- TaTe2 in Pa-3: PBE+D3(BJ) heat of formation 0.07 eV atom⁻¹
- B2 MnZn in Pm3̄m, no. 221: r²SCAN volume per atom 14.1 Å^3/atom; vs experiment: volume = 14.47 Å³/atom (diffraction)
- NbCr3C4 in C2/m, spins ferromagnetic: r²SCAN magnetic moment per atom 0.71 μ_B/atom
- rock-salt TiN, under biaxial strain of +2% in the (110) plane, other dimensions fixed: GGA-PBEsol ⟨dNN⟩ 2.123 angstrom, minimum distance from N to its nearest neighbors 2.123 angstrom, longest N bond length in the first coordination shell 2.144 angstrom
- NaAlH₄ in I4₁/a, no. 88, biaxial ε∥ = -3%, (001) plane: GGA-PBE lowest ω_opt(Γ) (< 0 if imaginary) 109.7 cm⁻¹, mean clamped-ion dielectric constant 3.288, long-wavelength refractive index n∞ averaged over polarisation directions 1.813, optical anisotropy Δn (ne − no) 0.055
- GaAlN2 in R-3m, -2% biaxial strain in the (0001) plane: GGA-PBEsol a-axis length 2.867 angstrom, lattice parameter c 14.41 angstrom, ρ_calc 6.058 g cm⁻³, ⟨dNN⟩ 2.030 angstrom, minimum distance from N to its nearest neighbors 2.015 angstrom, longest N bond length in the first coordination shell 2.075 angstrom
- Fe2Ni in I4/mmm: WC magnetic moment per atom 1.78 μ_B/atom
- Al2AsSb in P3m1: PET-OMat-S+D3(BJ) (machine-learned potential) lowest ω_opt(Γ) (< 0 if imaginary) 34.48 cm⁻¹
- Al₄TeSe₂S in P3m1, no. 156: PET-MAD-S 1.6+D3(BJ) (machine-learned potential) heat of formation -0.74 eV atom⁻¹
- TiSiO₄ in P2₁, no. 4: GGA-PBE volume per atom 19.2 Å^3/atom
- ordered GaSe₀.₅S₀.₅, two-dimensional structure: HSE06@PBE (remark: doubtful) IP 6.71 eV
- face-centered cubic Pt: WC electronic DOS in a window of about ±0.2 eV centered on the Fermi energy 1.778 states/eV per atom, average band velocity magnitude at EF 4.323 10⁵ m/s